Computed values

formula; symmetry; functional; volume [Å^3/atom]; expt.
NaSr3IrO6; #167; MACE-MPA-0 (machine-learned potential); 14.5; volume 14.08 Å³/atom (diffraction)
Li2AlGaI8; I-42m; rev-vdW-DF2; 34.8; -
H4MnO2BrCl; #8; DFT (PBE); 15.2; -
ordered In0.8Ga0.2P0.8As0.2; #8; PET-OMat-S+D3(BJ) (machine-learned potential); 24.9; -
Mg2CdZn2Te5; Imm2; CHGNet 0.3.0 (machine-learned potential); 32.6; -
In2GaP3; I-4m2; WC; 24.0; -
ordered W0.75Mo0.25S1.75Te0.25; #8; r2SCAN+D3(BJ); 19.1; -
Ba2Ca2LiMg3Zn4; #6; DFT (PBE); 26.4; -
Ni3Sn2Bi2; #12; DFT (LDA); 18.5; -
ordered RbCsSe1.5S1.5; #8; DFT (PBE); 36.1; -
Si2GeO6; #5; DFT (r2SCAN); 12.9; -
IGZO; #160; DFT (LDA); 11.3; -
LaScBr4Cl2; #6; r2SCAN+D3(BJ); 29.3; -
InGaO3; #8; SevenNet-0 (machine-learned potential); 12.7; InGaO3 (P63/mmc): volume 11.42 Å³/atom (diffraction)
L10 NiFe; -; DFT (PBEsol); 10.8; volume 11.49 Å³/atom (diffraction)
Au4Pb2P3Sb; Cm; DFT (PBE); 24.1; -
copper zinc tin sulfide; #82; DFT (PBEsol); 19.5; volume 20.02 Å³/atom (293 K, diffraction)
ordered Hf0.5Ti0.5O2; #12; PET-OMat-S (machine-learned potential); 13.5; -
Cs2ZrPAs; #71; DFT (PBE); 41.4; -
alpha-Sn; Fd-3m; DFT (PBE); 36.7; volume 34.19 Å³/atom (diffraction)
Hf2SiGeO8; P-1; DFT (LDA); 10.2; -
Bi6Te5Se; #156; PBE+D4; 32.8; -
Pd3PAs; #25; DFT (PBEsol); 17.7; -
WSnS2Te2; #44; PET-MAD-S 1.6 (machine-learned potential); 28.1; -